First-principles data

At the r2SCAN+rVV10 level, PbAu2O4 [I41/a] shows a shear modulus of elasticity of 36 GPa and a Young's modulus of 97 GPa.
According to r2SCAN, Rb2NaPbF6 [Fm-3m] has a largest atom-resolved magnetic moment of 0.17 μB, a spontaneous magnetization of 0.00 T and a ferromagnetic stabilization energy relative to the lowest competing magnetic order of -2 meV per magnetic atom.
At the PBE level, La3V4O12 [Im-3] shows a mass density of 5.91 g/cm³, a cohesive energy per atom of 6.62 eV/atom and a density of states at the Fermi level of 0.34 per eV per atom.
According to r2SCANh, PbThO3 [P4/nmm] has a cell volume per atom of 17.2 Å3/atom.
As measured, Na4CoO3 (Cc) has a volume of 14.67 Å³/atom (diffraction). At the r2SCAN level, Na4CoO3 [Cc] shows a cell volume per atom of 15.5 Å3/atom.
At the PBE level, LuWO4Cl [C2/m] shows a total magnetic moment per atom of 0.00 μB/atom.
At the HSE06 level, RbPbCl3 [Pnma] shows a calculated VBM–CBM gap of 4.36 eV.
At the HSE06 level, RbKO [Pnma] shows a calculated direct band gap of 3.75 eV.
According to r2SCAN, Zr2CoAs [P21/m] has a formation energy from the elements of -0.81 eV/atom.
According to PBE, Ni6Ge2Si [P-62m] has a mass density of 8.14 g/cm³, a signed distance to the hull of all other phases (positive above) of -12 meV/atom, a cohesive energy per atom of 4.90 eV/atom and a density of states at the Fermi level of 0.29 per eV per atom.
At the r2SCAN+U level, NiCo2O2F4 [P42/mnm] shows a largest atom-resolved magnetic moment of 1.93 μB, a spontaneous magnetization of 0.73 T and a ferromagnetic stabilization energy relative to the lowest competing magnetic order of 1 meV per magnetic atom.
According to r2SCAN+U, Cs2U3Si2O13 [R-3m] has a cell volume per atom of 17.2 Å3/atom.